First-principles data

At the WC level, BrCs2F in No. 225 shows a cell volume per atom of 31.6 A^3/atom.
At the PBE+D3(BJ) level, ordered MoS0.75Se1.25 in No. 156 (P3m1 order with 30% unlike pairs) shows a cell volume per atom of 18.7 A^3/atom.
At the vdW-DF level, the V-Nb compound VNb in No. 11 shows a cell volume per atom of 16.4 A^3/atom.
According to PBE, NaLiMn2O4 (sodium lithium manganese oxide) in No. 10 has a cell volume per atom of 10.5 A^3/atom.
At the AM05 level, hexagonal-diamond Ge shows a cell volume per atom of 23.5 A^3/atom. Experiment gives Ge (Fd-3m) a volume of 22.64 Å³/atom (298 K, diffraction).
At the PBEsol level, Mg2ScNbO6 in Pmm2 shows a cell volume per atom of 13.5 A^3/atom.
According to LDA, Ni3Sn2Sb2 in Cm (+1% biaxial strain in the (001) plane) has a cell volume per atom of 17.5 A^3/atom.
According to PBE+D3(BJ), AlB3P4 in No. 44 has a cell volume per atom of 17.0 A^3/atom.